Simulation summary

formula; symmetry; case; theory; remark; result; expt.
Cs2TiCl6; Fm-3m; S substituting for Cl, 1 in 24; LDA; -; "net spin magnetic moment per cell 1 μB; largest atomic spin magnetic moment 0.771 μB"; -
SnGeSb4Se4Te4; Cm; 2D slab, 1-layer; HSE06; doubtful: the step to a band edge, which was taken from another method's bands, may not hold here; calculated energy gap 0.2 eV; -
Al2NiPt(100) surface; P21; film 9.5 angstroms in thickness; PBEsol; -; surface energy σ 1.8 J/m2; -
In2MgSb(010) surface; Cm; film 4.1 angstroms in thickness; PBE+D3(BJ); doubtful: it includes the strain energy of another functional's geometry; surface energy σ 0.7 J/m2; -
elemental ruthenium (Ru); -; (111)-oriented film, approximately 11 Å thick, with Rh on the outermost Ru sites; r2SCAN; -; WF 4.9 eV; -
In3TlCdAs4Se; R3m; -; MACE-MPA-0+D3(BJ) (machine-learned potential); -; B_0 54 GPa; -
NbWTe4; P-6m2; -; rev-vdW-DF2; -; E_form -0.2 eV/atom; -
SnMg2SiN4; Pm; -; HSE06; doubtful: it includes the strain energy of another functional's geometry; mixing enthalpy with respect to R3m MgSnN2 and R3m MgSiN2 21.90 meV per atom; -
ordered Sc0.8In0.2N; R-3m; -; MACE-MPA-0 (machine-learned potential); -; B_0 183 GPa; -
ordered PbSe0.5Te0.5(11-20) surface; R-3m; film 6.8 angstroms in thickness; PBE; -; surface energy σ 0.5 J/m2; -
ordered Sn0.1Ge0.9; Cm; neutral vacancy on the Ge sublattice (site 6 of 9), 30-atom host supercell, Sn-rich regime; PBE; doubtful; formation enthalpy 2.3 eV; -
ordered Ga0.75Al0.25Sb; P3m1; substitutional Ge impurity at the Sb site (site 1 of 4), 1 in every 16 substituted; r2SCAN; -; "a-axis lattice constant 4.308 Å; c 14.25 Å; average bond length at the dopant site (4 nearest neighbors) 2.473 Å; relative variation of the volume per atom -1.489 %"; -
NaNCO(11-20) surface; R3m; film 5.2 angstroms in thickness; LAK; -; conduction band minimum below the vacuum level 1.3 eV; -
aluminium arsenide (AlAs); -; neutral Li interstitial, 54-site supercell; r2SCAN; -; maximum host-atom displacement 0.060 Å; -
Zn2CdMgS4(11-20) surface; R3m; film 3.9 angstroms in thickness; PBEsol; -; "average nearest-neighbor distance ⟨d_NN⟩ 2.285 Å; geometric slab thickness excluding atomic radii 2.636 Å; separation of the closest pair of atoms 2.243 Å"; -
1T-vanadium(IV) telluride; P-3m1; 2D slab, 1-layer; optB86b-vdW; -; WF 4.7 eV; VTe2 (P-3m1): work function = 4.7 eV (film, 1 layer, (001) face, 300 K, synchrotron photoemission)
CdMg2O3(100) surface; C2/m; film 13.2 angstroms in thickness; revPBE; doubtful: it includes the strain energy of another functional's geometry; surface energy σ 0.4 J/m2; -
TaNb3As6P2; Cm; -; r2SCAN; doubtful: it includes the strain energy of another functional's geometry; E_form -0.6 eV/atom; -
palladium (Pd); -; (111) slab, film 11.4 angstroms in thickness; PBE; -; WF 5.2 eV; work function = 5.44 eV ((111) face)
Pt3SSe5; -; 2D slab; PBEsol; doubtful; conduction band minimum below the vacuum level 4.4 eV; -
calcium selenate (CaSeO4); I41/a; (001) slab, film 5.8 angstroms in thickness; PBE; -; ionization potential 7.6 eV; -
zinc-blende aluminium nitride(110) surface; -; film 6.2 angstroms in thickness; SCAN; -; ionization potential 6.0 eV; AlN (P63mc): ionisation energy = 9.5 eV (air-exposed epitaxial film, unchanged after sputter and anneal, synchrotron ARUPS)
GaInSeTe; P3m1; -; HSE06@PBE; -; calculated minimum vertical band gap 0.915 eV; -
GaIn2As3; I-4m2; neutral vacancy on the As sublattice (next to 2 Ga and 2 In), 30-atom supercell, referenced to the pure elements; LDA; -; formation enthalpy 2.7 eV; -